{"compound": "TaVO5", "space_group": "Pm, no. 6", "system": "P = 3 GPa", "method": "DFT (PBE)", "computed electronic band gap [eV]": 0.75}
{"compound": "Hg3Zn5Se8", "space_group": "P3m1, no. 156", "method": "PET-OMat-S (machine-learned potential)", "elastic constant C44 [GPa]": 18.68}
{"compound": "GeSiO4", "space_group": "P63", "system": "at 12 GPa", "method": "WC", "directionally averaged hole effective mass (harmonic mean) [m₀]": 1.845}
{"compound": "ZrSi3O8", "space_group": "P2/m", "method": "MACE-MPA-0 (machine-learned potential)", "E_f [eV per atom]": -2.83}
{"compound": "LiBiTi2O6", "space_group": "R3", "system": "+2% biaxial strain in the (0001) plane", "method": "DFT (PBE)", "remark": "doubtful", "directionally averaged hole effective mass (harmonic mean) [m₀]": 2.477}
{"compound": "NaHV2O6", "space_group": "R3, no. 146", "method": "DFT (PBEsol)", "computed electronic band gap [eV]": 2.19}
{"compound": "SrMg2Sb2", "space_group": "P-3m1, no. 164", "method": "DFT (PBE)", "lattice parameter along the a axis [Å]": 4.742, "c-axis length [Å]": 7.869, "crystallographic density D_x [g/cm3]": 4.115, "mean nearest-neighbour distance [Å]": 2.989, "measured": "a = 4.701, c = 7.822 Å (polycrystal, powder X-ray diffraction), density 4.2 g/cm³ (Al2CaSi2 type, X-ray density)"}
{"compound": "SnCdSTe", "space_group": "R3m", "method": "revPBE+U", "remark": "doubtful", "N(E) within ~0.2 eV of E_F [states/eV per atom]": 0.073}
{"compound": "Ta5TiC6", "space_group": "C2/m, no. 12", "method": "DFT (PBEsol)", "N(E) within ~0.4 eV of E_F [states/eV per atom]": 0.313}
{"compound": "Pb2FeNb6O18", "space_group": "R3, no. 146", "method": "PBE+U", "total magnetic moment per atom [Bohr magnetons per atom]": 0.15}
{"compound": "Ta3W4Ag", "space_group": "Pm", "method": "EAM (force field)", "K_0 [GPa]": 229}
{"compound": "rhombohedral graphite (C)", "space_group": "R-3m", "system": "-0.75% biaxial strain in the (0001) plane", "method": "rev-vdW-DF2", "volume per atom [Å3/atom]": 8.6, "measured": "unstrained C (R-3m): volume 8.74 Å³/atom (diffraction)"}